Calculated properties

We ran MACE-MPA-0 (machine-learned potential) on ScZn₃AlO₆ in R3m (remark: without LO-TO splitting) and found that its ω_max(Γ) is 636 cm⁻¹.

We ran r2SCAN0 on Ba₂ZrSnO₆ in Fm3̄m and found that its volume is 14.2 Å3/atom.

We ran DFT-HSE06 on MgIr₂Ga in Fm3̄m and found that its frequency of the lowest Γ-point optical mode (negative values denote imaginary frequencies) is 154.7 cm⁻¹.

We ran PET-OMat-S (machine-learned potential) on Ca₂La₄Pd₅Pt in I4/mmm and found that its incompressibility is 59 GPa.

When LuNi2Si2 in I4/mmm (+2% uniaxial strain along [100]) is calculated with PBEsol+DMFT, the theoretical VBM–CBM gap is 0.00 eV.

We ran PET-MAD-S 1.6 (machine-learned potential) on Co₃Si in P6₃/mmc ((101̄0) plane strained biaxially by +3%, remaining dimensions unchanged) and found that its E_strained − E_unstrained is 31.65 meV atom⁻¹ and its average in-plane stress (tensile positive) is 15.68 GPa.

We ran DFT (LDA) on 3R-molybdenum(IV) telluride (at 6 GPa) and found that its volume is 22.0 Å3/atom. In experiments on MoTe2 (P63/mmc) at ambient pressure, the volume is 24.96 Å³/atom (diffraction).

When Na₂TaNbO₆ in Imm2 is calculated with DFT-HSE06, the theoretical smallest direct gap is 3.599 eV.